Calculated properties

Calculations on metallic lead (Fm-3m) with PBEsol yield a volume of 30.1 Å³ per atom. Experiment gives it a volume of 30.32 Å³/atom (diffraction).
With MACE-MPA-0 (machine-learned potential), we obtain for rock-salt LaTe (Fm-3m) a volume of 34.1 Å³ per atom. When LaTe (Fm-3m) is measured, the volume is 33.22 Å³/atom (diffraction).
Calculations on B4 magnesium selenide with PBEsol yield a volume of 26.1 Å³ per atom.
Calculations on magnesium silicide (Fm-3m) (uniaxial strain ∥ [001]: +1.5%) with PBE yield a volume of 21.7 Å³ per atom. Experimentally, unstrained Mg2Si (Fm-3m) has a volume of 21.34 Å³/atom (diffraction).
Calculations on Zr<sub>2</sub>HfCN<sub>2</sub> (P-3m1) with r2SCAN yield a volume of 12.3 Å³ per atom.
Calculations on titanium diantimonide (I4/mcm) (under biaxial strain of +1.5% in the (001) plane) with PBEsol yield a volume of 21.3 Å³ per atom. In experiments on unstrained TiSb2 (I4/mcm), the volume is 21.51 Å³/atom (293 K, diffraction).
Calculations on yttrium monotelluride (P-6m2) with PBE yield a volume of 29.5 Å³ per atom. Experimentally, YTe (Fm-3m) has a volume of 28.57 Å³/atom (diffraction).
With PBE, we obtain for InBN<sub>2</sub> (P-4m2) a volume of 10.1 Å³ per atom.
Calculations on CdPbSnSe<sub>3</sub> (P3m1) with LAK yield a volume of 30.3 Å³ per atom.
With r2SCAN, we obtain for Cr3Si-type Nb<sub>3</sub>Rh a volume of 17.1 Å³ per atom. In the lab, it shows a volume of 16.73 Å³/atom (diffraction).
Calculations on YGaN<sub>2</sub> (P-4m2) (under 7.5 GPa) with rSCAN yield a volume of 14.0 Å³ per atom.
Calculations on platinum with MEAM (force field) yield a volume of 15.0 Å³ per atom. Experimentally, it has a volume of 15.09 Å³/atom (diffraction).
With PET-MAD-S 1.6 (machine-learned potential), we obtain for rhombohedral Sb (R-3m) (-1.5% biaxial strain in the (10-10) plane) a volume of 31.1 Å³ per atom. In experiments on unstrained Sb (R-3m), the volume is 29.99 Å³/atom (78 K, diffraction).
With PBEsol, we obtain for InGaN<sub>2</sub> (P-4m2) (uniaxial strain ∥ [001]: -1.2%) a volume of 13.2 Å³ per atom.
Calculations on NaBr (Cmcm) with PBEsol yield a volume of 27.5 Å³ per atom. Measurements on NaBr (Fm-3m) find a volume of 26.64 Å³/atom (diffraction).
Calculations on VNbCB (P3m1) with PBEsol yield a volume of 10.3 Å³ per atom.
With PBE, we obtain for Na<sub>3</sub>AgBr<sub>4</sub> (Pm-3m) a volume of 26.6 Å³ per atom.
Calculations on cubic rubidium selenide with PET-OMAD-S (machine-learned potential) yield a volume of 41.9 Å³ per atom. In the lab, it shows a volume of 42.97 Å³/atom (diffraction).
With r2SCAN, we obtain for ScLiS<sub>2</sub> (P3m1) a volume of 19.5 Å³ per atom.
Calculations on NaNSiO (R3m) with MACE-MPA-0 (machine-learned potential) yield a volume of 17.6 Å³ per atom.
With MACE-MPA-0 (machine-learned potential), we obtain for TaNbSi (P3m1) a volume of 17.2 Å³ per atom.
Calculations on MoVC<sub>2</sub> (R-3m) with PET-OMAD-S (machine-learned potential) yield a volume of 9.5 Å³ per atom.
Calculations on defect chalcopyrite HgAl<sub>2</sub>S<sub>4</sub> with PET-OMat-S (machine-learned potential) yield a volume of 23.4 Å³ per atom. Experimentally, it has a volume of 22.07 Å³/atom (diffraction).
Calculations on HfAu<sub>2</sub>Zn (Fm-3m) with LDA yield a volume of 16.5 Å³ per atom.